DFT results

## Mg3S2Se (Immm), Te substituting for S, 1 in 18
RS-DDH results
calculated widest gap near the Fermi level: 3.309 eV
calculated gap between filled and empty levels: 3.309 eV

## BaLu$_{2}$O$_{4}$ (I4$_{1}$/amd, no. 141), substitutional sulfur impurity at the oxygen site (S$_\text{O}$), 1 in 16
DFT-HSE06 results
calculated widest gap near the Fermi level: 4.333 eV
calculated gap between filled and empty levels: 4.333 eV

## Cs$_{2}$OsO$_{2}$Cl$_{4}$ (I4/mmm, no. 139), substitutional sulfur impurity at the chlorine site (S$_\text{Cl}$), 6.25% S
DFT-r2SCAN results
calculated widest gap near the Fermi level: 1.089 eV
calculated gap between filled and empty levels: 1.089 eV

## MgCdZnO3 (P2/m), neutral O vacancy (next to 2 Cd and 4 Mg), 24-atom cell
B1WC results
calculated widest gap near the Fermi level: 2.207 eV
calculated gap between filled and empty levels: 2.207 eV

## MgAl2O4 spinel (Fd-3m), Pt substituting for Mg, 1 in 8
DFT-HSE06 results
remark: doubtful
calculated widest gap near the Fermi level: 2.022 eV

## triclinic bismuth tantalate
BLYP results
calculated widest gap near the Fermi level: 3.004 eV
calculated gap between filled and empty levels: 3.004 eV
experiment: band gap 2.77 eV (powder, UV-visible diffuse reflectance)

## Cu$_{2}$ZnSiS$_{2}$Se$_{2}$ (C2, no. 5), substitutional nickel impurity at the copper site (Ni$_\text{Cu}$), 1 in 8
HISS results
remark: doubtful
calculated widest gap near the Fermi level: 2.348 eV

## InAlP2 (Pm), Si substituting for P (site 1 of 6), 1 in 12
DFT-HSE06 results
calculated widest gap near the Fermi level: 1.432 eV
calculated gap between filled and empty levels: 0.000 eV
experiment: Al0.5In0.5P (alloy, F-43m): smallest direct gap 2.69 eV (film, 5 K)